DFT results

Compound & Space group & Case & Theory & Remark & Result & experiment \\
\hline
intermetallic TiCoAg2 & #99 & - & DFT-PBEsol & - & resistivity times mean free path, ρλ (mean over directions) 12.12 10⁻¹⁶ Ω m²; resistivity times mean free path, ρλ (in the basal plane) 13.72 10⁻¹⁶ Ω m²; resistivity times mean free path, ρλ (along c) 9.819 10⁻¹⁶ Ω m²; Poisson's ratio (Hill average) 0.372; longitudinal speed of sound in a polycrystal 4.567 km/s; transverse speed of sound in a polycrystal 2.059 km/s & - \\
gallium nitride & - & (11-20) in-plane biaxial strain of -1.6% & PBE+D3 & - & calculated band gap 1.93 eV & unstrained GaN (P63mc): band gap 3.39 eV (300 K) \\
w-boron nitride & #186 & +2.25% shear, axes [11-20] and [0001] & DFT-HSE06 & - & calculated band gap 6.50 eV & unstrained BN (phase not stated): band gap 6.4 eV (300 K, indirect) \\
strontium gallium tin hydride SrGaSnH & #156 & - & PET-OMAD-S (machine-learned potential) & - & volume 21.2 Å³ per atom & volume 22.59 Å³/atom (diffraction) \\
intermetallic RuRhAgTi & #216 & - & DFT-PBEsol & - & density 10.21 g/cm³; mean distance to the nearest neighbour 2.668 Å; lattice constant a 6.162 Å; mean distance from the Ti site to its 8 nearest neighbours 2.668 Å & - \\
Nb2HfCN2 & #139 & - & DFT (LDA) & - & density of states within about 0.2 eV of the Fermi level 0.391 states/eV per atom & - \\
CuAu-ordered InGaP2 & #115 & (001) in-plane biaxial strain of -1.5% & DFT-PBEsol & - & strain normal to the (001) plane 1.436 % & - \\
Hf2TaC2N & P-3m1 & - & DFT-PBEsol & - & lattice constant a 3.196 Å; lattice constant c 7.791 Å; density 13.87 g/cm³; mean distance to the nearest neighbour 2.249 Å & - \\
4H-zinc sulphide & - & P63mc symmetry prior to optimization & DFT-PBEsol & - & volume 19.2 Å³ per atom & volume 19.81 Å³/atom (4-layer polytype, diffraction) \\
Ti2Li & P63/mmc & - & DFT-PBEsol & - & elastic constant C13 52.05 GPa; elastic constant C33 140.2 GPa; elastic constant C44 23.71 GPa; largest spin moment on one atom 0.418 μB; Poisson's ratio (Hill average) 0.334; longitudinal speed of sound in a polycrystal 5.552 km/s & - \\
intermetallic TaMo2 & #164 & - & PET-OMat-S (machine-learned potential) & - & lowest optical phonon at the zone centre (negative if imaginary) 159.0 cm⁻¹ & - \\
hafnium tungsten nitride HfWN & #156 & fixed HfWC cell & DFT-r2SCAN & - & resistivity from phonons at 300 K (in the basal plane) 39.27 μΩ cm; resistivity from phonons at 300 K (along c) 24.59 μΩ cm; electron-phonon coupling constant λ 0.733; electrons' mean free path at 300 K 3.913 nm & - \\
Pb2CdS2Se & #164 & - & DFT-PBEsol & - & elastic constant C33 91.36 GPa; elastic constant C44 33.09 GPa; Poisson's ratio (Hill average) 0.329; longitudinal speed of sound in a polycrystal 3.595 km/s; transverse speed of sound in a polycrystal 1.816 km/s; elastic Debye temperature 208.9 K & - \\
zinc aluminate spinel & #227 & +2.4% uniaxial strain parallel to [001] & DFT-PBEsol & - & density 4.553 g/cm³; mean distance to the nearest neighbour 1.919 Å; shortest distance from O to its first shell of neighbours 1.913 Å; longest distance from O to its first shell of neighbours 1.955 Å; mean transverse strain -0.824 % & unstrained ZnAl2O4 (gahnite, Fd-3m): density 4.55 g/cm³ (given as specific gravity) \\
NaNCSe & #160 & - & PET-OMAD-S (machine-learned potential) & - & lowest optical phonon at the zone centre (negative if imaginary) 51.19 cm⁻¹ & - \\
indium phosphide & - & - & DFT-PBE & - & mean electron effective mass 0.04 electron masses & electron mass 0.077 m_e (conductivity) \\
gallium aluminum nitride GaAlN2 & #160 & - & DFT-PBEsol & - & hole mass (harmonic mean over directions) 0.509 m_e & - \\
L12 PdPt3 & - & - & DFT-PBE & - & volume 15.6 Å³ per atom & - \\
aluminum & - & (001) in-plane biaxial strain of +1.5% & PBE+D4 & doubtful: the k-mesh, or the interpolation on it, may be too coarse & energy relative to the unstrained cell 4.724 meV/atom; mean in-plane stress, positive in tension 2.680 GPa & - \\
molybdenum & - & - & DFT-PBEsol & - & lattice constant a 3.130 Å; density 10.39 g/cm³; mean distance to the nearest neighbour 2.711 Å; shortest distance from Mo to its first shell of neighbours 2.711 Å; longest distance from Mo to its first shell of neighbours 2.711 Å & a = 3.15 Å (bcc, 298 K), density 10.2 g/cm³ (cubic) \\
rock-salt strontium telluride & - & -2% uniaxial strain parallel to [001] & DFT-PBEsol & - & calculated smallest direct gap 2.254 eV & unstrained SrTe (Fm-3m): smallest direct gap 3.6 eV (optical spectroscopy) \\
scandium indium yttrium nitride ScInYN3 & #156 & - & SevenNet-0 (machine-learned potential) & without LO-TO splitting & highest zone-center phonon frequency 517 cm⁻¹ & - \\
tantalum indium carbide Ta3InC & #221 & - & PET-OMAD-S (machine-learned potential) & - & lowest optical phonon at the zone centre (negative if imaginary) 138.1 cm⁻¹ & - \\
Mg4Te3Se & #8 & - & vdW-DF-C09 & doubtful: it includes the strain energy of another functional's geometry & formation energy -0.94 eV per atom & - \\